* ordered Mg₀.₂Zn₀.₈O (space group Imm2), -1.2% uniaxial strain along [010]: DFT (r2SCAN) longest distance from O to its first shell of neighbours 1.978 Å, mean transverse strain 0.440 %
* open-framework Si (Si24) (space group Cmcm): DFT-LDA longitudinal speed of sound in a polycrystal 8.235 km/s, transverse speed of sound in a polycrystal 4.730 km/s, elastic Debye temperature 566.5 K; vs experiment: Si (Fd-3m): longitudinal speed of sound 8.43 km/s (approximate); Si (cubic, Fd-3m): transverse speed of sound 5.3 km/s, Debye temperature 645 K (single crystal)
* CuGaS₂ (space group R-3m), +3% biaxial strain in the (0001) plane: revTPSS density of states within about 0.2 eV of the Fermi level 0.337 states/eV per atom, mean Fermi velocity 3.953 10⁵ m/s
* AlGa₂Sb₃ (space group I-4m2), -1% biaxial strain in the (001) plane: DFT (PBEsol) lattice constant a 4.300 Å, lattice constant c 18.51 Å, density 5.161 g/cm³, mean distance to the nearest neighbour 2.643 Å, shortest distance from Ga to its first shell of neighbours 2.639 Å, longest distance from Ga to its first shell of neighbours 2.642 Å
* V2Se2Te, sheet: DFT (PBE) calculated band gap 0.00 eV
* W2Mo2S3Te5 (space group Pm): PBE0@PBE (remark: doubtful: the step to a band edge, which was taken from another method's bands, may not hold here) calculated band gap 1.44 eV
* MoRu₃Si₃Ta₂ (space group Amm2): rev-vdW-DF2 energy of formation -0.48 eV/atom
* ordered Ga₀.₅In₀.₅N (space group P3m1): HSE06@PBE calculated band gap 1.48 eV; vs experiment: Ga0.5In0.5N (alloy, wurtzite, P63mc): band gap 1.75 eV (film, 295 K, optical absorption)
* Ag₂NiSn (space group Pmn2₁), -2.4% biaxial strain in the (010) plane, other dimensions held: DFT (PBEsol) density of states within about 0.2 eV of the Fermi level 0.444 states/eV per atom, energy relative to the unstrained cell 17.55 meV/atom, mean in-plane stress, positive in tension -7.647 GPa
* 1T-PtSe₂ (space group P-3m1): PBE+D3(BJ) energy of formation -0.38 eV/atom
* brookite O₂Ti (space group Pbca): GFN1-xTB (tight binding) calculated smallest direct gap 2.122 eV; vs experiment: band gap 3.2 eV (brookite, direct)
* NbO₈Ti₃ (space group P2/m): DFT (r2SCAN) energy of formation -3.19 eV/atom
* FeZr2O5 (space group Cmcm): PBE+U lattice constant a 4.013 Å, lattice constant b 10.53 Å, lattice constant c 10.64 Å
* In2GaAlSb4 (space group Pmm2), -1% biaxial strain in the (001) plane: DFT (PBEsol) longest distance from In to its first shell of neighbours 2.795 Å, strain normal to the (001) plane 1.055 %
* PbIn (space group R-3m): MS2 volume 27.7 Å³/atom
* ordered Hf₀.₅Zr₀.₅BiBr, ultrathin sheet, +1% biaxial strain in its plane: WC density of states within about 0.2 eV of the Fermi level 0.510 states/eV per atom
* BaHScSi (space group P3m1), on the lattice of BaAlSiH: DFT (PBE) calculated smallest direct gap 1.047 eV
* Hf₂NbO₈V (space group Cmm2): DFT (PBEsol) (remark: doubtful: the average over energy may be far from the value at the Fermi level itself, and can even change the other way) density of states within about 0.4 eV of the Fermi level 0.313 states/eV per atom, spin polarisation near the Fermi level 94.68 %
* Hf₃NbO₈ (space group I-42m): DFT (PBE) volume 11.3 Å³/atom
* cubic Ag2O (space group Pn-3m): DFT (r2SCAN) calculated smallest direct gap 0.190 eV; vs experiment: band gap 1.2 eV (approximate value)
* MoReSe₄ (space group Cm), -3.6% uniaxial strain along [100]: DFT-LDA density of states within about 0.2 eV of the Fermi level 0.447 states/eV per atom
* Bi₃S₂SbTe₄ (space group Cm), +3.38% shear strain between [100] and [010]: DFT-LDA mean distance to the nearest neighbour 2.883 Å, shortest distance from S to its first shell of neighbours 2.588 Å, longest distance from S to its first shell of neighbours 3.175 Å
* CdZn3O4 (space group R3m), +0.75% biaxial strain in the (0001) plane: DFT (PBEsol) strain normal to the (0001) plane -0.641 %
* Zr3Si3N8 (space group P-6): DFT (PBE) (remark: doubtful) hole mass (harmonic mean over directions) 3.225 m_e
* monoclinic Cr₃Se₄: DFT (PBE) volume 20.0 Å³/atom
* ordered Mg₀.₅Cd₀.₅SnO₃ (space group R3): DFT (PBEsol) lattice constant a 5.398 Å, lattice constant c 14.43 Å, density 6.434 g/cm³, mean distance to the nearest neighbour 2.071 Å
* CuSi₂Zr (space group P4/nmm), -3% biaxial strain in the (001) plane: DFT (PBE) density of states within about 0.2 eV of the Fermi level 0.346 states/eV per atom
* GeHfN₈Si₄ (space group Pm), -1.2% biaxial strain in the (001) plane: DFT (PBE) calculated smallest direct gap 2.783 eV
* CuScTe₂ (space group R-3m): PET-OMAD-S (machine-learned potential) bulk modulus 65 GPa
* O₄SiTi (space group Pnc2), -3% biaxial strain in the (001) plane: DFT (PBE) hole mass (harmonic mean over directions) 1.524 m_e, energy relative to the unstrained cell 28.73 meV/atom, mean in-plane stress, positive in tension -16.43 GPa
* S₄WZr (space group P-6m2), +3% biaxial strain in the (0001) plane: PBE+D3(BJ) lattice constant a 3.434 Å, lattice constant c 11.95 Å, density 5.488 g/cm³, mean distance to the nearest neighbour 2.512 Å, shortest distance from Zr to its first shell of neighbours 2.548 Å, longest distance from Zr to its first shell of neighbours 2.548 Å
* Hf5P5O2 (space group C2/m): DFT (PBEsol) density 9.310 g/cm³, mean distance to the nearest neighbour 2.328 Å, lattice constant a 11.38 Å, lattice constant b 3.491 Å, lattice constant c 10.12 Å, β of the conventional cell 106.7 °